Task: estimate the DFT-PBEsol result for tetragonal ordered AlP<sub>0.4</sub>Sb<sub>0.6</sub> [I-4m2].
Answer: calculated E<sub>g</sub> 0.62 eV

Q: What does DFT-PBEsol give for ilmenite-type calcium stannate (+2% biaxial (0001) strain at constant perpendicular cell length)?
A: The calculated E<sub>g</sub> is 2.74 eV.
Experimentally, unstrained CaSnO3 (R-3) has a band gap of 4.4 eV (powder, optical absorption).

Task: estimate the r2SCAN+D3(BJ)+SOC result for Sc3HfZr2P6 [C2/m].
Answer: calculated E<sub>g</sub> 0.00 eV

Task: estimate the HISS result for trigonal TiWSi<sub>2</sub>C<sub>4</sub> [P3m1].
Answer: calculated E<sub>g</sub> 0.00 eV